Simulation summary

the (10-10) Pd2Y3 surface (space group R-3, No. 148) was studied in r2SCAN meta-GGA, where its WF equals 3.28 eV.
Mg2TiO4 (space group P2/c) was studied in HSE06 hybrid DFT, where its calculated bandgap equals 4.93 eV.
MnO8Ti3 (space group C2/m, No. 12) was studied in r²SCAN+U, where its average volume per atom equals 12.5 Å³ per atom.
Within r²SCAN+rVV10, Cu2CdSnTe3Se (space group Cm) is found to have a magnetic moment per atom of 0.00 Bohr magnetons per atom.
TlSbF6 (space group R-3) was studied in r²SCAN+rVV10, where its modulus of rigidity equals 12 GPa and its Young's modulus E equals 31 GPa.
Within r2SCAN meta-GGA, Ag5Hf12Os4Re5 (space group Cmmm, No. 65) is found to have an energy relative to the most stable decomposition products of -2 meV per atom and an electronic density of states at the Fermi level N(E_F) of 0.30 per eV per atom.
Experimentally, BaPr2NiO5 (Immm) has a volume of 14.85 Å³/atom (diffraction). BaPr2NiO5 (space group P4/mbm) was studied in r2SCAN meta-GGA, where its average volume per atom equals 14.6 Å³ per atom.
Within HSE06 hybrid DFT, BiCaLaO6Sr (space group Pc, No. 7) is found to have a calculated minimum vertical gap between the valence and conduction bands of 4.13 eV and a calculated energy gap including spin-orbit interaction of 3.94 eV.
GeO6SnSr2 (space group I4/m, No. 87) was studied in r2SCAN meta-GGA, where its self-trapped hole (STH) binding energy equals 0.30 eV and its separation between the STH level and the top of the valence band equals 1.25 eV.
Al2Ca2N4Sr (space group C2, No. 5) was studied in an estimate of Ce³⁺'s light (PBEsol ΔSCF and a learned potential's force constants), where its predicted Stokes shift ΔS of the Ce³⁺ activator equals 0.26 eV and its estimated bandwidth of each component of the Ce³⁺ emission doublet at 300 K equals 214 meV.
The (001) surface of Ta3Ga2Si4 (space group Fddd) was studied in r2SCAN meta-GGA, where its surface energy γ equals 2.28 J/m².
Ru3Zn2Si2 (space group I4/mmm) was studied in r2SCAN meta-GGA, where its average volume per atom equals 12.9 Å³ per atom.
As7Cu4O24Te (space group Pmm2, No. 25) was studied in r2SCAN meta-GGA, where its ΔE_f equals -1.02 eV atom⁻¹.
Within r²SCAN+rVV10, LiSbN2 (space group I41/amd) is found to have a modulus of rigidity of 100 GPa and a Young's modulus E of 243 GPa.
AuInO2 (space group Cmcm, No. 63) was studied in r2SCAN meta-GGA, where its mass per unit volume equals 9.66 g cm⁻³ and its cohesive energy E_c equals 4.04 eV atom⁻¹.
Cs2O4SiSr (space group Pca2_1, No. 29) was studied in HSE06 hybrid DFT, where its calculated minimum vertical gap between the valence and conduction bands equals 5.24 eV.
AlBaGaMg2N4 (space group I-4, No. 82) was studied in r2SCAN meta-GGA, where its mass per unit volume equals 4.75 g cm⁻³, its energy relative to the most stable decomposition products equals -29 meV per atom and its cohesive energy E_c equals 4.48 eV atom⁻¹.
CuMgTe3Zn (space group C2/m, No. 12) was studied in r²SCAN+rVV10, where its average volume per atom equals 27.6 Å³ per atom.
Al2BiLaO6 (space group R3, No. 146) was studied in HSE06 hybrid DFT, where its magnetic moment per atom equals 0.00 Bohr magnetons per atom.
Within the study of a defect (r²SCAN, against HSE06's band edges), thallium incorporated on the lead sublattice in α-lead orthovanadate is found to have an energy of formation of the defect with the Fermi energy at the gap centre, in the growth limit that favours it of 0.56 eV.
Within r²SCAN+rVV10, Mg5Zn2As2Te4 (space group P-3m1) is found to have a magnetic moment per atom of 0.00 Bohr magnetons per atom.
Within r2SCAN meta-GGA, the (3 3 -1) BaKSiTe3 surface (space group C2/m, No. 12) is found to have a surface energy γ of 0.30 J/m².
When ThSi (Pnma) is measured, the volume is 24.08 Å³/atom (diffraction). Within revTPSS, thorium monosilicide (ThSi) (space group I4_1/amd, No. 141) is found to have an average volume per atom of 23.8 Å³ per atom.
C5Ta4Ti2 (space group C2/m, No. 12) was studied in r2SCAN meta-GGA, where its average volume per atom equals 11.7 Å³ per atom.
Within RPBE, AgZnSn2As4 (space group I-4) (slab: large) is found to have a RPBE-calculated hydrogen adsorption energy ΔE_H* of -0.54 eV, a RPBE-calculated chlorine adsorption energy ΔE_Cl* of -0.82 eV and a RPBE adsorption energy of H relative to that of Cl of 0.28 eV.
Measurements on Ba2MnO3 (Cc) find a volume of 17.88 Å³/atom (diffraction). Ba2MnO3 (space group C2/c, No. 15) was studied in r²SCAN+U, where its average volume per atom equals 17.8 Å³ per atom.
The (0001) surface of Ba6AgS5 (space group P-3m1) was studied in r²SCAN+rVV10, where its surface energy γ equals 0.67 J/m².
Within r2SCAN meta-GGA, the (100) surface of Mg3Zn5Pt4O16 (space group P2/m) is found to have a surface energy γ of 1.64 J/m².
The (110) surface of TiNbGaGe3 (space group C2) was studied in r2SCAN meta-GGA, where its surface energy γ equals 1.46 J/m².
RbAlTiO4 (space group Pna21) was studied in r2SCAN meta-GGA, where its average volume per atom equals 17.0 Å³ per atom.
Within r2SCAN meta-GGA, Ga5GeTi2 (space group P4_2/nnm, No. 134) is found to have a modulus of rigidity of 84 GPa and a Young's modulus E of 201 GPa.
the (1 1 -1) GaNi2Si surface (space group P2_1/m, No. 11) (NM calculation) was studied in GGA-PBEsol, where its surface energy γ equals 1.67 J/m².